Simulation summary

Task: estimate the r²SCAN result for In₂Ga₃P₄Sb [#160].
Answer: a-axis length 4.082 Å, lattice parameter c 50.14 Å, density ρ 4.712 g/cm³, mean nearest-neighbor separation 2.440 Å, shortest In–neighbor distance in the first coordination shell 2.524 Å and maximum first-shell bond length around indium 2.562 Å

Task: estimate the PBEsol result for SrO₂ (strontium dioxide) [#71] ([100] axis strained uniaxially by +1%).
Answer: calculated min. direct gap 2.187 eV

Task: estimate the PBEsol result for kesterite-type CZGeS (biaxially strained by -1.5% in the (110) plane).
Answer: volume 18 Å³/atom

Q: What does LDA give for Pt2Se2ClF3 [P1]?
A: The E_f is -1.0 eV/atom.

Task: estimate the rigid-ion Morse (force field) result for α-strontium metasilicate.
Answer: volume 15 Å³/atom
Measurements on SrSiO3 (C2/c) find a volume of 14.92 Å³/atom (293 K, diffraction).

Q: What does PBEsol give for BaCaF2 [R-3m] (+0.8% uniaxial strain along [11-20])?
A: The lowest optical-branch frequency at the BZ center (negative for an imaginary mode) is 105.7 cm^-1.

Q: What does TM give for InGaAl2P4 [P-42m] (+1.6% uniaxial strain along [001])?
A: The volume is 21 Å³/atom.

Task: estimate the PBEsol result for TiOs₂Pb [#225].
Answer: bulk modulus 235 GPa

Task: estimate the r²SCAN result for RbKO₆ [#12] (remark: without LO-TO splitting).
Answer: top zone-centre optical mode 1360 cm^-1

Q: What does PBEsol give for YScIn2N4 [R-3m] (+1.6% uniaxial strain along [0001])?
A: The calculated min. direct gap is 1.814 eV.

Q: What does r2SCAN+SOC give for Sn₂Ge₃C [#8]?
A: The volume is 22 Å³/atom.

Q: What does r2SCAN+rVV10 give for BaCrF₆ [#166] (+1% (0001) biaxial strain, out-of-plane dimension fixed)?
A: The max. atomic spin moment ms is 1.782 μB, the ΔE vs. the undeformed cell is 1.403 meV per atom and the average in-plane normal stress (+ tensile, − compressive) is 1.516 GPa.

Q: What does SCAN+rVV10 give for Cs4Au3Ag [Pmm2] (remark: doubtful: it includes the strain energy of another functional's geometry)?
A: The E_f is -0.3 eV/atom.

Q: What does MS2 give for Tl₂Se₅ [#87] (remark: doubtful: it includes the strain energy of another functional's geometry)?
A: The E_f is -0.1 eV/atom.

Q: What does optB88-vdW give for Sr₄CdPbP₂As₂ [#6]?
A: The calculated E_gap is 0.7 eV.

Task: estimate the PBEsol result for Sr2CuSi [R3m].
Answer: N(E) within ~0.2 eV of EF 0.812 states/eV per atom, polycrystalline shear modulus in the Voigt-Reuss-Hill approximation 12.15 GPa, polycrystalline Young's modulus (Hill) 31.28 GPa, c11 64.38 GPa, c12 10.37 GPa and c13 8.92 GPa

Task: estimate the rev-vdW-DF2 result for CSe₂ (carbon diselenide) [#167].
Answer: calculated E_gap 2.1 eV

Q: What does r²SCAN give for AlGa₃Sb₂As₂ [#156] (under 4 GPa)?
A: The volume is 24 Å³/atom.

Q: What does LDA give for In₂NP [#156]?
A: The volume is 20 Å³/atom.

Q: What does HSE06 give for MgCaScIn [#216]?
A: The volume is 25 Å³/atom.

Task: estimate the MACE-MPA-0 (machine-learned potential) result for HfSn₂ [#63] (biaxially strained by -2.25% in the (001) plane).
Answer: volume 22 Å³/atom

Task: estimate the HSE06 result for In2Al2P3Sb [R3m] (+2% biaxial strain in the (11-20) plane).
Answer: calculated E_gap 0.8 eV

Task: estimate the HSE06 result for chalcopyrite copper aluminium ditelluride (biaxially strained by -0.8% in the (001) plane).
Answer: volume 27 Å³/atom

Task: estimate the r²SCAN result for Ni2Ge2STe3 [R3m].
Answer: E_f -0.1 eV/atom

Q: What does r²SCAN give for B-type scandium sesquioxide ([001] axis strained uniaxially by +1.5%) (remark: without LO-TO splitting)?
A: The top zone-centre optical mode is 680 cm^-1.
When unstrained Sc2O3 (Ia-3) is measured, the highest zone-centre phonon is 669 cm⁻¹ (powder, Raman).

Task: estimate the HSE06 result for Al3BP4 [Pmm2].
Answer: volume 18 Å³/atom

Task: estimate the PBEsol result for TiPdNiIn [F-43m].
Answer: lowest optical-branch frequency at the BZ center (negative for an imaginary mode) 91.15 cm^-1

Task: estimate the EAM (force field) result for FeNi₄ [#71] (biaxially strained by +1.5% in the (100) plane).
Answer: ΔE vs. the undeformed cell 6.536 meV per atom and average in-plane normal stress (+ tensile, − compressive) 6.267 GPa

Task: estimate the PET-OMAD-S (machine-learned potential) result for SrRh₂Sn₂ [#139].
Answer: lowest optical-branch frequency at the BZ center (negative for an imaginary mode) 71.26 cm^-1

Task: estimate the PET-OMAD-S (machine-learned potential) result for Cu3Si2 [C2/m].
Answer: polycrystalline shear modulus in the Voigt-Reuss-Hill approximation 35.26 GPa, polycrystalline Young's modulus (Hill) 97.24 GPa, Poisson's ratio from the Hill-averaged bulk and shear moduli 0.379, longitudinal sound velocity vl (polycrystalline) 5.174 km s⁻¹, S-wave velocity of the polycrystalline material 2.286 km s⁻¹ and θD from the mean sound velocity 334.2 K

Task: estimate the PBEsol result for WNi₈ [#139] (remark: without LO-TO splitting).
Answer: top zone-centre optical mode 299 cm^-1

Task: estimate the MACE-MPA-0+D3(BJ) (machine-learned potential) result for In₂Ga₂TeS₅ [#8].
Answer: volume 24 Å³/atom